Computed values

Within GGA-PBEsol, MnCo4Ni3 [P-4m2] (+2% uniaxial strain along [001]) is found to have an average volume per atom of 10.7 Å³/atom.
Within SevenNet-0+D3(BJ) (machine-learned potential), Cd2HgF6 [C2/m] is found to have a shear sound speed (polycrystalline) of 1.464 km/s and a Debye temperature derived from elastic moduli of 206.1 K.
ordered In₀.₂₅Ga₀.₇₅Te₀.₂₅Se₀.₇₅ [P3m1] (+3.6% shear strain between [1-100] and [11-20]) was studied in HSE03, where its computed band gap E_g equals 0.80 eV.
Experimentally, YIr2Si2 (P4/nmm) has a band gap of 0 eV (a metal, no gap). YIr₂Si₂ [I4/mmm] was studied in SCAN, where its computed band gap E_g equals 0.00 eV.
As measured, unstrained LaIrSi3 (I4mm) has a volume of 17.99 Å³/atom (diffraction). Within r²SCAN+SOC, LaIrSi₃ [I4mm] (-2% biaxial strain in the (001) plane) is found to have an average volume per atom of 17.7 Å³/atom.
Within GGA-PBEsol, Ag₂Hg [P6/mmm] is found to have an average volume per atom of 18.3 Å³/atom.
A two-dimensional structure of GeO was studied in HSE06@PBE, where its computed band gap E_g equals 3.78 eV.
A two-dimensional structure of CuCl₂ (+3% uniaxial strain in its plane, at right angles to a shortest lattice vector) was studied in PBEsol+U (remark: doubtful: it relaxed to a cell whose proportions differ from the given one's by over 8%), where its IP equals 7.01 eV.
Within DFT-LDA, ordered In₁.₅Al₁.₅N₂Sb [P3m1] is found to have an average volume per atom of 17.4 Å³/atom.
PdIn₃ [Immm] was studied in DFT-LDA, where its computed band gap E_g equals 0.00 eV.
PdCuIn [P3m1] was studied in RPBE (remark: doubtful: it includes the strain energy of another functional's geometry), where its E_f equals -0.18 eV/atom.
Within r2SCAN meta-GGA, B2 WMo [Pm-3m] (-3% uniaxial strain along [111]) is found to have an average volume per atom of 15.5 Å³/atom.
HfVMn [Imma] (+2% uniaxial strain along [001], other dimensions held) was studied in WC, where its D(E) averaged from about 0.2 eV below to about 0.2 eV above E_F equals 0.655 states/eV per atom, its elastic strain energy equals 4.972 meV/atom and its σ_uniaxial (tensile > 0) equals 5.339 GPa.
Within PBE+U, CuMnF6 [P42nm] is found to have a magnetization M of 0.25 μB/atom.
A two-dimensional structure of AsSbSeTe₂ was studied in PW91 (remark: doubtful), where its IP equals 5.65 eV.
Within GGA-PBE, Mn2SeTe [P3m1] (remark: not the ground state) is found to have an average Fermi velocity of 1.488 10⁵ m/s and a largest atomic spin magnetic moment of 4.386 Bohr magnetons.
SnCdO₂ [P2₁/m] was studied in PBE+D3(BJ), where its m_e* equals 0.42 mₑ.
Within r2SCAN meta-GGA, a sheet of V2S3Se (remark: doubtful: it includes the strain energy of another functional's geometry) is found to have an E_f of -0.97 eV/atom.
Within MACE-MPA-0+D3(BJ) (machine-learned potential), SnSiO4 [F-43m] is found to have a G_H of 24.69 GPa, an isotropic Young's modulus in the Voigt–Reuss–Hill (VRH) scheme of 68.58 GPa, a stiffness matrix element C11 of 118.5 GPa, a stiffness matrix element C12 of 95.20 GPa, a stiffness matrix element C44 of 40.62 GPa and an isotropic Poisson ratio (VRH) of 0.389.
As measured, Li2PtGa (F-43m) has a volume of 13.97 Å³/atom (diffraction). Within optB88-vdW, Li₂PtGa [F4̄3m] is found to have an average volume per atom of 14.1 Å³/atom.
RbC₈ [P6/mmm] (+1% uniaxial strain along [0001]) was studied in SevenNet-l3i5 (machine-learned potential), where its average volume per atom equals 14.2 Å³/atom.
ZrSe₂ [Pbcn] was studied in GGA-PBEsol, where its average volume per atom equals 24.7 Å³/atom.
Within GGA-PBE, ordered Sr₀.₅Ca₀.₅MnBi₂ [P4mm] (-2.4% uniaxial strain along [100]) (remark: not the ground state; doubtful) is found to have a D(E) averaged from about 0.2 eV below to about 0.2 eV above E_F of 0.698 states/eV per atom.
ordered BiSbSe₀.₅Te₂.₅ [Cm] (+4.5% uniaxial strain along [010]) was studied in PBE+D3(BJ), where its average volume per atom equals 32.1 Å³/atom.
Within DFT-LDA, HfZr₂MoN₄ [C2/m] (remark: doubtful: it includes the strain energy of another functional's geometry) is found to have an E_f of -1.79 eV/atom.
Within r2SCAN meta-GGA, HfTa₂C₃ [P3̄m1] (-3.6% biaxial strain in the (0001) plane, other dimensions held) is found to have a D(E) averaged from about 0.2 eV below to about 0.2 eV above E_F of 0.255 states/eV per atom.
Within r2SCAN meta-GGA, Si2GeO6 [C222] (-1% biaxial strain in the (001) plane) is found to have a computed smallest valence-to-conduction band gap at the same k-point of 5.396 eV.
Within PET-OMAD-S (machine-learned potential), InGa₄BN₆ [Cm] is found to have a lowest q = 0 optical phonon frequency ν_opt (minus sign if imaginary) of -308.5 cm^-1.
Within SevenNet-0 (machine-learned potential), TiSiO4 [P63] is found to have an average volume per atom of 20.9 Å³/atom.
Within DFT-LDA, ordered Sn₀.₂Si₀.₈C [R3m] is found to have an E_f of 0.05 eV/atom.
Within GGA-PBEsol, TaSi₂C₂Sn [Imm2] is found to have a crystal density of 7.251 g/cm^3, an average nearest-neighbor distance of 2.046 angstrom, a lattice constant a of 3.004 angstrom, a lattice parameter b of 3.050 angstrom, a length of lattice vector c of 18.99 angstrom and an average distance from the Ta site to its 2 nearest neighbors of 2.681 angstrom.
Within revTPSS, rutile VO₂ [P4₂/mnm] (+2% uniaxial strain along [100]) is found to have a magnetization M of 0.33 μB/atom.